CuSiB6 in Cmce by r2SCAN → density 3.65 g/cm³, energy above competing phases 55 meV/atom, cohesive energy 5.69 eV/atom
Sr3GeO in Pnma by r2SCAN+rVV10 → lowest optical vibration at Γ 34 cm⁻¹, highest vibration at Γ, with the longitudinal shift 371 cm⁻¹
Cs2PdSn6 in P-62m by LDA → density 5.88 g/cm³, states at Fermi level 0.69 per eV per atom
Mg2PtGa in P63/mmc by r2SCAN → volume 18 Å³ per atom
lead bismuth oxybromide in P4/mmm by r2SCAN → calculated band gap 1.4 eV [observed: PbBiO2Br (I4/mmm): band gap = 2.47 eV]
Cs2SiSb2 in Ibam by r2SCAN → net moment 0.0 μB per atom
tantalum borate in I41/a by r2SCAN (remark: without LO-TO splitting) → top optical phonon 891 cm⁻¹
RbTlCl2 in P4/mmm by HSE06 → calculated least direct gap 4.62 eV
lanthanum borate in Pnma by r2SCAN → electronic permittivity 3.58, lowest optical vibration at Γ 102 cm⁻¹, highest vibration at Γ, with the longitudinal shift 1390 cm⁻¹
Zr3P2Te in R-3m by r2SCAN, for the best-conducting or the mean polarisation (remark: above a zero of ε1 at 2.44 eV that is too damped to count) → energy of the lowest plasmon for the best-conducting or the mean polarisation 18.66 eV
TlMgLa2 in Fm-3m by r2SCAN → calculated band gap 0.0 eV
tin(II) bromide in Pnma by HSE06 → calculated least direct gap 3.17 eV [observed: band gap = 3.4 eV (powder, 300 K, diffuse reflectance)]
KNaPb2 in R-3m by r2SCAN+rVV10 → net moment 0.0 μB per atom
Be2NbB2 in I4/mmm by PBEsol, quasi-harmonic to first order → thermal expansion along c at 300 K by PBEsol 6.0 10⁻⁶/K
TlLaSe2 in R-3m by r2SCAN → net moment 0.0 μB per atom
PtMnAs4 in P2/m by r2SCAN → energy of formation -0.4 eV per atom
PdCaSi in Pnma by PBE → energy of formation -0.7 eV per atom
In6Ba in Cmmm by r2SCAN → share of sunlight that a flat surface absorbs 25 %, plasmonic quality −ε1/ε2 at 633 nm 0.95, reflectance at 633 nm 76 %, transmittance of daylight through a film 10 nm thick 20 %, contrast of the reflectance between polarisations at 633 nm 11 points
tetragonal silicon disulfide in I-42d by r2SCAN+rVV10 → volume 22 Å³ per atom [observed: volume = 21.34 Å³/atom (diffraction)]
orthorhombic MgSiN2 in Pna21 by r2SCAN+rVV10 → energy of formation -1.4 eV per atom
Pb2SrLi3 in P6/mmm by PBEsol → net moment 0.0 μB per atom
ThCoSi3 in I4mm by r2SCAN → resistivity at 300 K 25 μΩ cm
Bi2SrKO6 in I-42m by r2SCAN → energy of formation -1.6 eV per atom
Bi12Ru4La in Im-3 by r2SCAN → energy of formation -0.1 eV per atom